DFT results

Co [Pm-3n]
functional: DFT (PBEsol)
R(589 nm): 60.50 %
real part of the complex refractive index at 589 nm: 3.095
imaginary part of the refractive index at 589 nm: 3.817
real part of the complex refractive index at 193 nm: 1.376
imaginary part of the refractive index at 193 nm: 2.410
experimental value: Co (P63/mmc): refractive index 1.1 (at 230 nm)

AgSbTe2 [#38]
functional: mBEEF
cell volume per atom: 27.0 Å³ per atom
experimental value: AgSbTe2 (P4/mmm): volume 27.91 Å³/atom (293 K, diffraction)

Cs2CuCl3Br [#107]
functional: r2SCAN+D3(BJ)
cell volume per atom: 30.5 Å³ per atom

MgZrO3 [P4mm]
functional: vdW-DF2
cell volume per atom: 15.4 Å³ per atom

NiIn2O4 [Imma]
functional: mTASK
maximum local spin moment: 1.729 μB

Cs2AgCuBr6 [#139], +3% biaxial strain parallel to (001)
functional: vdW-DF-cx
cell volume per atom: 31.2 Å³ per atom

Sc4Te3Se [#65]
functional: DFT (r2SCAN)
electronic DOS in a window of about ±0.2 eV centered on the Fermi energy: 0.626 states/eV per atom

PbTl2MoWO8 [#160]
functional: DFT (PBEsol)
calculated min. direct gap: 3.353 eV